1. AsGaIn$_{2}$P$_{2}$ (P3m1, no. 156): GW (G0W0 from PBE) calculated band gap 1.25 eV
2. ordered GeSe$_{0.4}$Te$_{0.6}$ (R$\bar{3}$m, no. 166), at p = 1.5 GPa: HSE06 calculated band gap 0.36 eV
3. ordered Cd$_{0.8}$Hg$_{0.2}$Se (I$\bar{4}$m2, no. 119): r2SCAN calculated band gap 0.62 eV
4. ordered Ta$_{0.5}$Nb$_{0.5}$B (Amm2, no. 38), shear strain of +2.25% between the [001] and [100] directions: SCAN calculated band gap 0.00 eV
5. Ba$_{3}$O$_{9}$Ti$_{2}$Zr (P4mm, no. 99): revPBE calculated band gap 1.88 eV
6. titanium disulfide (TiS$_{2}$) (P$\bar{3}$m1, no. 164): LDA+SOC calculated band gap 0.00 eV; vs expt.: band gap = 0.3 eV (CdI2 type, single crystal)
7. BrI$_{2}$K$_{3}$ (P4/mmm, no. 123): HSE06@PBE calculated band gap 4.20 eV
8. MgSiO3 (R3c), +1.2% biaxial strain in the (0001) plane: PBE0@PBE calculated band gap 7.42 eV; vs expt.: unstrained MgSiO3 (enstatite, Pbca): band gap = 8.8 eV (300 K, normal-incidence specular reflectance)
9. InGe2SbS5, sheet: r2SCAN calculated band gap 0.95 eV
10. W3TiS2Se6 (Pm): PBE+D3(BJ) calculated band gap 0.00 eV
11. zirconium tetraiodide (ZrI$_{4}$) (P2/c, no. 13): TPSS calculated band gap 1.82 eV
12. ordered Hf$_{0.5}$Zr$_{0.5}$O$_{2}$ (Cmmm, no. 65): HSE06@PBE calculated band gap 5.67 eV
13. ordered Hf$_{0.5}$Zr$_{0.5}$S$_{2}$ (P2/m, no. 10), shear strain of +2.25% between the [010] and [100] directions: GW (G0W0 from PBE) calculated band gap 1.53 eV
14. 3C-silicon carbide, (110) plane strained biaxially by +2.25%, remaining dimensions unchanged: GW (G0W0 from PBE) calculated band gap 1.99 eV; vs expt.: unstrained SiC (cubic 3C zincblende, F-43m): band gap = 2.4 eV
15. La$_{2}$NiO$_{6}$Sn (P4/mmm, no. 123): LDA calculated band gap 0.00 eV
16. zinc-blende ZnS: HSE06 calculated band gap 3.16 eV; vs expt.: band gap = 3.7 eV (295 K, optical transmission)